Computed values

DFT-r2SCAN run on CrMo (Fd-3m) finished: longitudinal wave speed cL in a polycrystal = 6.904 km s⁻¹, aggregate shear-wave velocity VS = 3.686 km s⁻¹, θD from elastic constants = 513.9 K
DFT-r2SCAN run on ordered Al0.8Ga0.2P0.8As0.2 (Imm2) finished: theoretical Eg (direct) = 1.936 eV
DFT-PBEsol run on ordered SnZnS0.5Se1.5 (R3m) finished: lowest Γ-point phonon frequency excluding acoustic modes (imaginary reported as negative) = -25.19 cm-1
DFT-PBEsol run on NbWIr2 (Pmmm) finished: compression modulus = 320 GPa
DFT-HSE06 run on HfTi2Ag3 (P4/mmm) finished: cell volume per atom = 17.8 Å^3/atom
DFT-r2SCAN run on ordered Nb0.5Ta1.5Ru (Amm2) finished: ρ = 14.13 g cm⁻³, average nearest-neighbor distance ⟨dNN⟩ = 2.730 Å, unit-cell edge length a = 4.546 Å, lattice parameter b = 3.169 Å, unit-cell parameter c = 13.67 Å, Ta–neighbour distance averaged over the 8 closest atoms = 2.776 Å
B3PW91 run on β-TaNO (P21/c) finished: theoretical energy band gap = 3.43 eV; vs lab value: band gap 2.4 eV (powder, diffuse reflectance)
DFT-r2SCAN run on Cu2VTe4 (P-42m) finished: theoretical energy band gap = 0.00 eV
DFT-PBEsol run on Pb2WO5 (C2/c) finished: compression modulus = 93 GPa
rVV10 run on WF5 (C2/c), +1.2% biaxial strain in the (001) plane finished: theoretical energy band gap = 0.00 eV
DFT-r2SCAN run on AuGa7 (Fm-3m) finished: formation energy from the elements = 0.10 eV per atom
DFT (LDA) run on SrTiNb2O8 (C2/m) (remark: doubtful) finished: directionally averaged hole effective mass (harmonic mean) = 1.884 mₑ
DFT-PBEsol run on Mo5RhAl2 (P-4m2) finished: electronic density of states near the Fermi level (within about 0.2 eV) = 0.738 states/eV per atom, G_Hill = 103.5 GPa, E_Hill = 270.8 GPa, C11 = 409.9 GPa, C12 = 155.4 GPa, C13 = 140.5 GPa
DFT-PBEsol run on CuSnAsTe (R3m) finished: theoretical energy band gap = 0.00 eV
DFT-PBEsol run on BaNiRhP2 (I-4m2) finished: C33 = 118.7 GPa, C44 = 40.79 GPa, isotropic Poisson ratio (VRH) = 0.352, longitudinal wave speed cL in a polycrystal = 4.341 km s⁻¹, aggregate shear-wave velocity VS = 2.077 km s⁻¹, θD from elastic constants = 262.9 K
r²SCANh run on Hf2SnSSe5 (Cm) finished: theoretical Eg (direct) = 1.260 eV
WC run on Y4PdZn2Al (R-3m) finished: electronic density of states near the Fermi level (within about 0.2 eV) = 0.654 states/eV per atom
rMS-RPBEl run on SrZrP2O8 (C2/m) finished: theoretical energy band gap = 4.46 eV
DFT-r2SCAN run on Ni2PdS4 (Cmmm), at 12 GPa finished: unit-cell edge length a = 6.390 Å, lattice parameter b = 9.210 Å, unit-cell parameter c = 3.340 Å, ρ = 5.947 g cm⁻³, average nearest-neighbor distance ⟨dNN⟩ = 2.311 Å, shortest bond length from S to its first coordination sphere = 2.303 Å
MACE-MPA-0 (machine-learned potential) run on NbCoGa2 (P4/mmm) (remark: without LO-TO splitting) finished: highest-frequency Γ mode without LO–TO splitting = 229 cm-1
DFT-PBEsol run on NaBaTa2O6 (P4/mmm) finished: lowest Γ-point phonon frequency excluding acoustic modes (imaginary reported as negative) = 59.68 cm-1, phonon resistivity ρph perpendicular to c at T = 300 K = 12.84 micro-ohm cm, phonon contribution to the c-axis resistivity at 300 K = 11.95 micro-ohm cm, λep = 0.183, electron MFP at 300 K = 17.83 nm
PET-MAD-S 1.6 (machine-learned potential) run on ZnC4H4Se2S2 (C2) finished: G_Hill = 9.95 GPa, E_Hill = 25.00 GPa, ω_max(Γ) of the simulation cell = 3052 cm-1, E_mix (ref. ZnC4H4S4 and ZnC4H4Se4, both C2) = 2.9 meV/atom, isotropic Poisson ratio (VRH) = 0.257, longitudinal wave speed cL in a polycrystal = 3.542 km s⁻¹
mBEEF run on TaCo4Al5 (P4/mmm) (remark: doubtful: it includes the strain energy of another functional's geometry) finished: formation energy from the elements = -0.61 eV per atom
SCAN+rVV10 run on 2H-SiC (P63mc), +1.2% uniaxial strain along [1-100] finished: energy relative to the unstrained structure = 2.314 meV/atom, σ_uniaxial (tensile > 0) = 6.056 GPa
DFT-PBEsol run on MoNb2TaC4 (Pmmm) finished: compression modulus = 335 GPa
DFT-r2SCAN run on Pb2TiSiO6 (P4/mmm) finished: cell volume per atom = 11.3 Å^3/atom
DFT-PBEsol run on NiB (Pnma) finished: lowest Γ-point phonon frequency excluding acoustic modes (imaginary reported as negative) = 178.5 cm-1
DFT-r2SCAN run on SrCaLa2Au (P4/mmm), on the lattice of SrCaLa2Rh finished: average nearest-neighbor distance ⟨dNN⟩ = 3.080 Å, average distance from the Au site to its 6 nearest neighbors = 2.875 Å
optB86b-vdW run on LiSr2CuO4 (P4/mmm) finished: formation energy from the elements = -2.17 eV per atom
Stillinger-Weber (force field) run on Hg2Zn4TeSSe4 (C2) (remark: without LO-TO splitting) finished: highest-frequency Γ mode without LO–TO splitting = 410 cm-1
r²SCAN+D3(BJ) run on CsRb2MgBr5 (Immm) finished: cell volume per atom = 36.4 Å^3/atom
DFT-PBEsol run on ordered Ti3RuZn1.5Cd0.5 (I4mm) finished: theoretical energy band gap = 0.00 eV